When Hg3CrO4S2 (P21/c) is measured, the volume is 18.27 Å³/atom (diffraction). At the r2SCAN level, Hg3CrO4S2 (space group P21/c) shows an average volume per atom of 18.7 Å^3/atom.
At the r2SCAN level, Ba4CaIr3O12 (space group C2/m, No. 12) shows an average volume per atom of 14.7 Å^3/atom.